Simulation summary

NiP2GeSe6 (C2), at the lattice parameters of NiP2SnSe6
functional: rev-vdW-DF2
largest spin moment on one atom: 1.097 μB

Cs2SiF6 (Fm-3m)
functional: PBEsol
volume: 19.3 Å³ per atom
measured: volume = 19.52 Å³/atom (diffraction)

HfSi3C4 (P-4m2)
functional: MACE-MPA-0 (machine-learned potential)
remark: doubtful: the cell is unstable against strain in DFT
shear modulus (Hill average): 39.05 GPa
Young's modulus (Hill average): 109.1 GPa
elastic constant C11: 350.9 GPa
elastic constant C12: 41.58 GPa
elastic constant C13: 138.6 GPa
elastic constant C33: 249.2 GPa

WSe3 (P21/c)
functional: PET-OMAD-S (machine-learned potential)
bulk modulus: 57 GPa

stishovite (SiO2), under 12 GPa pressure
functional: HSE06
computed band gap: 7.86 eV
measured: SiO2 (P42/mnm) at ambient pressure: optical gap = 8.75 eV (single crystal, 290 K, optical absorption threshold)

β-HGaO2 (Pmn21), +1% biaxial strain in the (001) plane
functional: PBEsol
energy relative to the unstrained cell: 1.645 meV/atom
mean in-plane stress, positive in tension: 3.263 GPa

ZnHgSeTe (Pmm2)
functional: PBE
formation energy: -0.35 eV per atom

BaSrO2 (R-3m), atomic ordering with P2/m symmetry
functional: SevenNet-0 (machine-learned potential)
volume: 19.8 Å³ per atom

Al2B3N3P2 (Cm), under 10 GPa pressure
functional: r2SCAN
volume: 9.6 Å³ per atom

Sn4GePb3 (Pm)
functional: PW91
remark: doubtful: it includes the strain energy of another functional's geometry
formation energy: 0.14 eV per atom

InGaS2 (P63mc)
functional: LDA
bulk modulus: 41 GPa

CdZnS2 (Cm), +1% axial strain in the [001] direction
functional: MACE-MPA-0 (machine-learned potential)
energy relative to the unstrained cell: 0.470 meV/atom
uniaxial stress, positive in tension: 0.660 GPa

NiAs-type IrSn
functional: r2SCAN
volume: 19.5 Å³ per atom
measured: volume = 19.05 Å³/atom (diffraction)

spinel ZnCr2Se4, -2.4% axial strain in the [111] direction
functional: HSEsol
computed band gap: 0.89 eV
measured: unstrained ZnCr2Se4 (Fd-3m): band gap = 1.3 eV (295 K, optical)

scheelite SrWO4 (I41/a), +3.6% uniaxial strain along [001], other dimensions held
functional: mBJ
hole mass (harmonic mean over directions): 3.175 m_e

CaAl2TiO6 (P4/mmm)
functional: SCAN
computed band gap: 0.53 eV